Simulation summary

Calculations on Ga10La2Pt in I4/mmm with SOGGA yield a volume of 19 Å³/atom. With PET-OMAD-S (machine-learned potential), we obtain for AlGaIn2S4 in C2 (C2-type order, 100% pairs of dissimilar atoms) a volume of 23 Å³/atom. Calculations on N2PbSiTi4 in P2/m with TM yield a volume of 14 Å³/atom. With SCAN, we obtain for CaHfO6Pb2 in P4mm a volume of 15 Å³/atom. Calculations on ScZr8 in P6/mmm with MACE-MPA-0 (machine-learned potential) yield a volume of 23 Å³/atom. Calculations on Cu5Ni2Pd in I4/mmm with DFT (PBEsol) yield a volume of 11 Å³/atom. Experimentally, InS (Pnnm) has a volume of 23.29 Å³/atom (diffraction). With MACE-MPA-0 (machine-learned potential), we obtain for indium(II) sulfide (InS) in Pnnm a volume of 25 Å³/atom. With r2SCAN meta-GGA, we obtain for Zr6O3N in R32 (R32 order with 50% unlike pairs) a volume of 14 Å³/atom. Calculations on AlMg2Si2 in Immm with r2SCAN+SOC yield a volume of 18 Å³/atom. With CHGNet 0.3.0 (machine-learned potential), we obtain for Ag5AlPd3 in Imm2 (biaxial ε∥ = +1.2%, (010) plane) a volume of 17 Å³/atom. Calculations on Cd2Pb5Se2Te5 in R3m with DFT (PBEsol) yield a volume of 30 Å³/atom. Calculations on As3In7NP3 in R3m with MACE-MPA-0 (machine-learned potential) yield a volume of 26 Å³/atom. With BEEF-vdW, we obtain for BiCl6V in R-3 (-2% [0001] uniaxial strain) a volume of 26 Å³/atom. Calculations on ordered Hg0.75Zn0.25Se in Amm2 with Stillinger-Weber (force field) yield a volume of 27 Å³/atom. Calculations on Ag4O5W in I4/m (biaxial ε∥ = -1%, (001) plane) with GAM yield a volume of 15 Å³/atom. Experiment gives unstrained MgSiO3 (R-3) a volume of 8.75 Å³/atom (diffraction). Calculations on akimotoite (magnesium metasilicate) (biaxial ε∥ = +1.5%, (11-20) plane) with HSE06 hybrid DFT yield a volume of 9 Å³/atom. Calculations on Fe5Pb in P4/mmm (no spin) with DFT (PBEsol) yield a volume of 12 Å³/atom. With PET-MAD-S 1.6 (machine-learned potential), we obtain for Ag2Al9Cu4 in C2/m a volume of 15 Å³/atom. Calculations on Au3Bi2KRb2 in R-3m with r2SCAN meta-GGA yield a volume of 34 Å³/atom. With r2SCAN meta-GGA, we obtain for Fe2O9Sr3Zr in P4/mmm a volume of 12 Å³/atom. When Ga2Mg (P63/mmc) is measured, the volume is 19.01 Å³/atom (diffraction). With OFR2, we obtain for Ga2Mg in I4/mmm a volume of 18 Å³/atom. With rVV10, we obtain for CaBi4O6Br2 in I4/mmm a volume of 19 Å³/atom. Calculations on Mn4Nb5Ru in P4/mmm (biaxial ε∥ = +1%, (001) plane) with DFT (PBEsol) yield a volume of 14 Å³/atom. Experiment gives MgO (Fm-3m) a volume of 9.34 Å³/atom (296 K, diffraction). Calculations on magnesium monoxide (MgO) in P3m1 with DFT (PBEsol) yield a volume of 12 Å³/atom.